Calculated properties

[v2-sregTM] Hg2Mg2Se3Te (P-4m2): calculated energy band gap = 0.53 eV
[HSE06 hybrid DFT] orthorhombic Cu2HgGeS2Te2 (Fmm2), +0.8% biaxial strain parallel to (010) (remark: doubtful): calculated energy band gap = 0.57 eV
[r²SCAN+rVV10] monoclinic Mo2S3Se (Pm): calculated energy band gap = 0.00 eV [expt.: Mo2S3Se (alloy, P63/mmc): optical gap = 1.79 eV (1 layer, photoluminescence)]
[GFN1-xTB (tight binding)] tetragonal Ag2ICl (P4/mmm): calculated energy band gap = 1.17 eV
[DFT (PBEsol)] Ru2Rh4InGa5 (I4/mmm): calculated energy band gap = 0.00 eV
[HSE06 hybrid DFT] tetragonal MoB (I4_1/amd), shear strain of +1.5% between the [110] and [001] directions: calculated energy band gap = 0.00 eV [expt.: unstrained MoB (α, I41/amd): band gap = 0 eV (metallic, no gap)]
[r²SCAN0] Sr5Se4Te (Immm), +3.6% uniaxial strain along [001]: calculated energy band gap = 3.60 eV
[HSE06 hybrid DFT] FeAu2Sb (I4/mmm) (remark: not the ground state): calculated energy band gap = 0.00 eV
[r²SCAN+D3(BJ)-ATM] tetragonal Ti3RuZn4 (P4/mmm): calculated energy band gap = 0.00 eV
[HSE06 hybrid DFT] trigonal Ga5AlP6 (P31m): calculated energy band gap = 2.23 eV
[WC] tetragonal NaAg4Br5 (I4/mmm): calculated energy band gap = 0.69 eV
[HSE06 hybrid DFT] orthorhombic La2InGa3Al4 (Amm2), [001] axis strained uniaxially by -1.6%: calculated energy band gap = 0.00 eV
[SOGGA] tetragonal WCoCuAl (P4mm): calculated energy band gap = 0.00 eV
[HSEsol+SOC] orthorhombic Cs2Li4BiSb (Pmm2): calculated energy band gap = 0.93 eV
[HSE06 hybrid DFT] monoclinic MgAl2GeN4 (Pm): calculated energy band gap = 3.68 eV
[HSE06 hybrid DFT] Ga3As2Sb (P63mc), on the lattice of Al3As2Sb: calculated energy band gap = 0.26 eV
[HISS+SOC] tetragonal Hg4SSe2Te (P-4m2), lattice parameters set to Cd4SSe2Te values (remark: doubtful: so small a gap may close between the k-points): calculated energy band gap = 0.07 eV
[PBEsol+DMFT] orthorhombic MoSbAs (Cmc2_1): calculated energy band gap = 0.00 eV
[HSE06 hybrid DFT] monoclinic In5Sb3As2 (C2): calculated energy band gap = 0.27 eV [expt.: InAs0.4Sb0.6 (alloy, F-43m): optical gap = 0.1 eV (298 K, approximate composition of gap minimum; may be raised by Moss-Burstein shift, optical absorption)]
[r2SCAN meta-GGA] MnCoNi4 (Pmm2): calculated energy band gap = 0.00 eV
[HISS] tetragonal YTa2Si2C (P4/mmm), lattice parameters set to YMo2Si2C values: calculated energy band gap = 0.00 eV
[r²SCAN-L] trigonal Ta4Nb2C3 (P3m1): calculated energy band gap = 0.00 eV
[HSE06 hybrid DFT] trigonal CsRbAg2Te2 (P-3m1): calculated energy band gap = 1.33 eV
[rMS-RPBEl] orthorhombic Ni5ZnAl2 (Cmmm): calculated energy band gap = 0.00 eV
[HSEsol] Ti2MoS4Se2 (P-6m2), on the lattice of W2MoS4Se2: calculated energy band gap = 0.00 eV
[vdW-DF2] monoclinic CsH2N (Cm), -1% biaxial strain parallel to (100): calculated energy band gap = 1.62 eV
[SCAN] trigonal Ca3Cd2Cu2As4 (P-3m1), lattice parameters set to Ca3Mg2Cu2As4 values: calculated energy band gap = 0.43 eV
[HSE06 hybrid DFT] rhombohedral MgAl2GeO6 (R3): calculated energy band gap = 6.43 eV
[HSE06 hybrid DFT] Ta2NbSn3Se6 (P-62m): calculated energy band gap = 0.00 eV
[PBE0] triclinic Al4S4IClBr2 (P1): calculated energy band gap = 4.69 eV
[HSE06 hybrid DFT] monoclinic Sr2Ag3In (Cm), lattice parameters set to Ba2Ag3In values: calculated energy band gap = 0.00 eV
[sX-LDA] Cd2I3Cl3 (C2), +3% biaxial strain in the (001) plane, other dimensions held: calculated energy band gap = 2.98 eV